Computed values

DFT (PBEsol) gives $\mathrm{In_{Ge}}$ in Sr$_3$Ga$_3$Ge$_2$TaO$_{14}$ [P321, No. 150] (on 1 of 4 sublattice sites) a calculated largest gap near E$_F$ of 3.295 eV and a calculated HOMO-LUMO gap of 0.000 eV.

PBE0 predicts that S substituting for O (site 1 of 7) in α-Na2Cr2O7 [P-1] (1 in 28) has a calculated largest gap near E$_F$ of 3.860 eV and a calculated HOMO-LUMO gap of 3.860 eV.

LMBJ gives the silver cadmium indium selenide AgCd$_2$InSe$_4$ [I-42m, No. 121] a calculated largest gap near E$_F$ of 1.404 eV and a calculated HOMO-LUMO gap of 1.404 eV.

DFT-LDA predicts that N substituting for O (next to 3 Bi) in MgBi4O8 [P-1] (1 in 16) has a calculated largest gap near E$_F$ of 0.780 eV and a calculated HOMO-LUMO gap of 0.000 eV.

DD-r2SCANH gives a substitutional vanadium impurity at the Sb site (3-fold site) in stibnite Sb$_2$S$_3$ [Pnma, No. 62] (6.25% V substitution) a calculated largest gap near E$_F$ of 1.237 eV, a calculated HOMO-LUMO gap of 1.237 eV, a total spin magnetic moment of the cell of 2 Bohr magnetons and a largest on-site spin moment of 1.885 Bohr magnetons. Experimentally, undoped Sb2S3 (orthorhombic stibnite, Pnma) has a band gap of 1.7 eV (single crystal, optical absorption).

DFT (PBEsol) predicts that Ag$_2$CuAsS$_4$ [I-4, No. 82] (remark: doubtful) has a calculated largest gap near E$_F$ of 0.510 eV.

HSE06 hybrid DFT predicts that a neutral O self-interstitial in triclinic CrO12TeW2 [P1, no. 1] (supercell of 32 atoms) has a calculated largest gap near E$_F$ of 1.589 eV, a calculated HOMO-LUMO gap of 1.589 eV, a total spin magnetic moment of the cell of 2 Bohr magnetons and a largest on-site spin moment of 0.838 Bohr magnetons.

GW (G₀W₀@r2SCAN) gives rock-salt CaO [Fm-3m, No. 225] a calculated largest gap near E$_F$ of 5.992 eV and a calculated HOMO-LUMO gap of 5.992 eV. Measurements on it find a band gap of 7.0 eV (NaCl type, approximate value).